α-Hg3S2Cl2 (I213): theory against experiment

### Density
| source | value | notes |
|---|---|---|
| lab | 6.845 g/cm³ | corderoite, calculated from X-ray cell |
| lab | 6.89 g/cm³ | corderoite (α), cubic |
| r2SCAN+rVV10 | 6.85 g/cm³ | calculated |
| HSE06+D3 | 6.95 g/cm³ | calculated |

### Band gap
| source | value | notes |
|---|---|---|
| lab | 2.56 eV | indirect |
| r2SCAN+rVV10 | 2.43 eV | calculated |
| DD-r2SCANH with spin-orbit coupling | 3.74 eV | calculated |
| DD-RSH-CAM with spin-orbit coupling | 3.91 eV | calculated |
| HSE06 | 3.15 eV | calculated |
| HSE06+D3 | 3.11 eV | calculated |
| GW (G0W0@HSE06) | 3.90 eV | calculated |
| G0W0 with spin-orbit coupling | 3.58 eV | calculated |

### Volume
| source | value | notes |
|---|---|---|
| lab | 25.52 Å³/atom | diffraction |
| lab | 25.60 Å³/atom | diffraction |
| HSE06+D3 | 25.14 Å³/atom | calculated |
| r2SCAN+rVV10 | 25.53 Å³/atom | calculated |